Simulation summary

Formula & Symmetry & Case & Method & Remark & Result & measured \\
\hline
Ca4N2BrI & R-3m & - & r²SCAN & - & calculated direct band gap 2.809 eV & - \\
Ti₂ZrC & Cmmm & - & LDA & - & V/N 15.0 Å³/atom & - \\
CuMo₂B₂ & Immm & - & GGA-PBEsol & - & K_0 296 GPa & - \\
VW₂Si₆ & C222 & - & GGA-PBEsol & - & DOS within ~0.2 eV of E_F 0.279 states/eV per atom; Hill-averaged shear modulus G_H 166.8 GPa; Young's modulus (Voigt–Reuss–Hill average) 399.3 GPa; Poisson's ratio (Voigt–Reuss–Hill average) 0.197; polycrystalline P-wave velocity 7.291 km/s; v_t (polycrystal) 4.481 km/s & - \\
Ga₄Sb₃P & P4̄3m & -4.5% uniaxial strain along [111] & WC & - & DOS within ~0.2 eV of E_F 0.045 states/eV per atom & - \\
BiTaNa₂O₆ & R3 & at 2 GPa & r²SCAN & - & ⟨ε_∞⟩ 5.017; static refractive index n(0) averaged over directions 2.240; birefringence n_∥ − n_⊥ relative to the optic axis 0.024 & - \\
Ti₅AgPt₄ & Pmmm & - & HSE & - & ΔE_f -0.75 eV atom⁻¹ & - \\
InRh₂Y₂ & Immm & - & PET-OMat-S (machine-learned potential) & - & Hill-averaged shear modulus G_H 30.22 GPa; Young's modulus (Voigt–Reuss–Hill average) 82.20 GPa; Poisson's ratio (Voigt–Reuss–Hill average) 0.360; polycrystalline P-wave velocity 4.250 km/s; v_t (polycrystal) 1.987 km/s; Debye temperature from elastic constants 239.0 K & - \\
HfPtPd2 & I4/mmm & - & MACE-MPA-0 (machine-learned potential) & - & ΔE_f -0.89 eV atom⁻¹ & - \\
SnInNaF₆ & P312 & +1% biaxial strain in the (0001) plane & r²SCAN & - & lowest optical phonon frequency at Γ (imaginary shown as negative) 47.34 cm-1 & - \\
3R-NbS2 & R3m & +1% biaxial strain in the (0001) plane & r2SCAN+D3(BJ) & without LO-TO splitting & highest optical phonon frequency at Γ 389 cm-1 & unstrained NbS2 (3-layer polytype, R3m): highest zone-centre phonon = 450 cm⁻¹ (Raman spectroscopy) \\
HgMg₂P₂ & P3m1 & - & PET-OMAD-S (machine-learned potential) & - & lowest optical phonon frequency at Γ (imaginary shown as negative) 89.47 cm-1 & - \\
A15 SnV₃ & Pm3̄n & +0.5% biaxial strain in the (001) plane & HSE & - & V/N 14.9 Å³/atom & unstrained SnV3 (Pm-3n): volume = 15.23 Å³/atom (diffraction) \\
AgPt₃ & Cmmm & - & r²SCAN & - & V/N 15.6 Å³/atom & AgPt3 (Pm-3m): volume = 14.83 Å³/atom (diffraction) \\
IrB & P6₃/mmc & - & mBEEF & - & V/N 10.1 Å³/atom & - \\
Al₃PtNb₂ & Cmmm & -1% biaxial strain in the (001) plane & HSE & without LO-TO splitting & highest optical phonon frequency at Γ 356 cm-1 & - \\
Al₄Co₄SiGe₃ & I4mm & - & GGA-PBEsol & - & DOS within ~0.4 eV of E_F 0.473 states/eV per atom; spin polarisation in the vicinity of the Fermi level 10.86 %; Hill-averaged shear modulus G_H 72.12 GPa; Young's modulus (Voigt–Reuss–Hill average) 184.5 GPa; highest Gamma-point phonon wavenumber of the calculated cell 396.5 cm-1; highest spin moment of any atom 0.400 Bohr magnetons & - \\
AlGaHgS₃Se & P1 & -2% biaxial strain in the (010) plane & r²SCAN & - & V/N 23.1 Å³/atom & - \\
Pd4ZnGaP & P4/mmm & - & r2SCAN+D3(BJ) & - & V/N 14.5 Å³/atom & - \\
TiAg₃KSe₄ & P4̄3m & - & r2SCAN+D3(BJ)-ATM & without LO-TO splitting & highest optical phonon frequency at Γ 323 cm-1 & - \\
Mg₂NBr & R3̄m & - & GLLB-SC & - & hole conductivity effective mass (directional harmonic mean) 0.689 mₑ & - \\
Ti3NbCN3 & P4/mmm & - & HSE & - & DOS within ~0.2 eV of E_F 0.279 states/eV per atom & - \\
InLa₂Ge & P4/mmm & - & HSE & - & V/N 28.2 Å³/atom & - \\
AlGa₂As₃ & I4̄m2 & at 0.5 GPa & BEEF-vdW & - & V/N 23.8 Å³/atom & - \\
Ca4Cd2SbAsBi2 & Cm & - & LDA & doubtful: it includes the strain energy of another functional's geometry & ΔE_f -0.80 eV atom⁻¹ & - \\
ScYNa₂S₄ & P2/m & - & HSE & - & hole conductivity effective mass (directional harmonic mean) 0.528 mₑ; Hill-averaged shear modulus G_H 34.09 GPa; Young's modulus (Voigt–Reuss–Hill average) 83.82 GPa; highest Gamma-point phonon wavenumber of the calculated cell 314.7 cm-1; Poisson's ratio (Voigt–Reuss–Hill average) 0.229; polycrystalline P-wave velocity 5.703 km/s & - \\
TaAsSe & Pbcm & - & r²SCAN & without LO-TO splitting & highest optical phonon frequency at Γ 292 cm-1 & - \\
TaSi₂ & P4/nmm & on the lattice of TaGe2 & mBEEF & - & calculated energy band gap 0.00 eV & unstrained TaSi2 (P6422): band gap = 0 eV (a metal, no gap) \\
rhombohedral FeLaO₃ & - & - & HSE & - & highest spin moment of any atom 4.190 Bohr magnetons & FeLaO3 (Pnma): ordered moment = 4.6 μB (for Fe) \\
CdMg₂Se₂Te & Cmc2₁ & - & r²SCAN & - & lowest optical phonon frequency at Γ (imaginary shown as negative) 41.26 cm-1; ⟨ε_∞⟩ 5.157; static refractive index n(0) averaged over directions 2.271 & - \\
Al₂GaP₂Sb & I4̄m2 & - & PBEsol+D3 & - & hole conductivity effective mass (directional harmonic mean) 0.229 mₑ; Hill-averaged shear modulus G_H 38.92 GPa; Young's modulus (Voigt–Reuss–Hill average) 99.69 GPa; elastic constant C11 136.5 GPa; elastic constant C12 32.18 GPa & - \\
MoCs₂Br₆ & Fm3̄m & - & AM05 & - & V/N 33.4 Å³/atom & - \\